DFT results

crystal, symmetry, case, method, remark, result, lab value
Al6 Ti1 W1, "P4/mmm, #123", -2.4% equibiaxial strain in (001), DFT (r2SCAN), -, "density of states within about 0.2 eV of the Fermi level 0.236 states/eV per atom; energy relative to the unstrained cell 19.85 meV/atom; mean in-plane stress, positive in tension -9.016 GPa", -
Cr1 In1 Mg4 O7, "P63/mmc, #194", -, PBE+U, -, volume 12.2 Å³/atom, -
B2 CaCd, Pm-3m, -, DFT (LDA), -, density of states within about 0.2 eV of the Fermi level 0.649 states/eV per atom; mean Fermi velocity 6.877 10⁵ m/s, -
Ga4 S2 Se1 Te1, "P3m1, #156", -, MACE-MPA-0+D3(BJ) (machine-learned potential), -, bulk modulus 33 GPa, -
Hf1 O9 Pb3 Ti2, "Cmmm, #65", -, mBJ, -, calculated smallest direct gap 2.870 eV, -
As1 Co4 Sb3 Sr2, "Amm2, #38", -, DFT (PBE), -, formation energy -0.42 eV/atom, -
Mo1 S2, -, freestanding sheet, GFN1-xTB (tight binding), without LO-TO splitting, highest zone-center phonon 410 cm-1, -
Al2 Si1, "P-3m1, #164", in the unit cell of GaAl2, DFT (PBE), -, mean distance to the nearest neighbour 2.867 Å; mean distance from the Si site to its 12 nearest neighbours 2.872 Å, -
Nb1 O6 Rb2 Ta1, "Pm, #6", -, MACE-MPA-0 (machine-learned potential), doubtful: it relaxed to a cell whose proportions differ from the given one's by over 8%, volume 14.4 Å³/atom, -
Ga1 In2 P3, "Imm2, #44", uniaxial [010] strain of +1.6%, DFT (PBEsol), -, calculated smallest direct gap 0.728 eV, -
C4 Hf1 Mo1 Ti2, "P2/m, #10", -, optB86b-vdW, -, density of states within about 0.2 eV of the Fermi level 0.384 states/eV per atom, -
Cd1 Mg2 O6 Zn3, "Cm, #8", "uniaxially strained by -2.25% along [001], zero transverse strain", DFT (PBEsol), doubtful, static dielectric constant 8.6, -
N2 V1 Zr1, "P3m1, #156", in the unit cell of NbVN2, PET-OMAD-S (machine-learned potential), -, lowest optical phonon at the zone centre (negative if imaginary) 79.59 cm⁻¹, -
Mo2 S3 Se5 W2, "P3m1, #156", -, PBE+D3(BJ), -, formation energy -0.75 eV/atom, -
MgGeN2, R3m, +0.75% biaxial strain in the (0001) plane, DFT (PBEsol), -, strain normal to the (0001) plane -0.302 %, -
Ta5NbN6, P-6, -, DFT (PBE), -, lattice constant a 5.229 Å; lattice constant c 5.844 Å; density 12.98 g/cm³; mean distance to the nearest neighbour 2.092 Å, -
B1 Sb1, -, freestanding sheet, PBE+D3(BJ), without LO-TO splitting, highest zone-center phonon 711 cm-1, -
Bi4S3Te3, R3m, -, PBE+D3(BJ), -, volume 29.2 Å³/atom, -
Na1 O15 V6, "Cm, #8", -, DFT (r2SCAN), -, magnetic moment 0.04 μB/atom, -
AgInO3, R3m, on the lattice of CuInO3, DFT (PBE), -, density of states within about 0.2 eV of the Fermi level 0.340 states/eV per atom, -
Cd1 Cl4 Zn1, -, freestanding sheet, PW91, -, ionization potential 7.99 eV, -
melilite-type Sr2MgGe2O7, -, -, rSCAN, doubtful, hole mass (harmonic mean over directions) 6.331 m_e, -
Bi1 In1, "P4/nmm, #129", uniaxial [001] strain of +1.2%, PBE+D3(BJ), -, calculated band gap 0.00 eV, -
Mn3 Pt1, "P63/mmc, #194", -, PET-OMat-S (machine-learned potential), -, volume 12.1 Å³/atom, Mn3 Pt1 (Pm-3m): volume 14.08 Å³/atom (diffraction)
Ag1 Ge1 La3 S7, "P63, #173", +1% equibiaxial strain in (0001), DFT (r2SCAN), -, "hole mass (harmonic mean over directions) 1.125 m_e; energy relative to the unstrained cell 1.365 meV/atom; mean in-plane stress, positive in tension 1.010 GPa", -
C4 Ta3 W1, "R-3m, #166", pressure: 20 GPa, DFT (PBE), -, density of states within about 0.2 eV of the Fermi level 0.317 states/eV per atom, -
Hf2ZrCN2, P-3m1, +2% uniaxial strain along [0001], PET-OMat-S (machine-learned potential), -, "energy relative to the unstrained cell 4.815 meV/atom; uniaxial stress, positive in tension 6.436 GPa", -
S2 Sb2 Sn1 Te2, -, "freestanding sheet, both in-plane lattice constants changed by +1%", HSE06@PBE, doubtful, electron affinity 4.21 eV, -
FeMnNi2, F-43m, -, DFT (PBEsol), not the ground state, mean Fermi velocity 1.763 10⁵ m/s; spin polarisation near the Fermi level -10.14 %; largest spin moment on one atom 2.842 μB, -
Cu2 Ni1 Sn1, "Pm, #6", -, DFT (LDA), -, shortest distance from Ni to its first shell of neighbours 2.522 Å; longest distance from Ni to its first shell of neighbours 2.802 Å, -
NaMgBO3, C2/c, -, HSE06@PBE, -, calculated band gap 5.72 eV, -
Al1 B1 In1 N3, "P3m1, #156", -, PET-OMat-S (machine-learned potential), -, volume 10.8 Å³/atom, -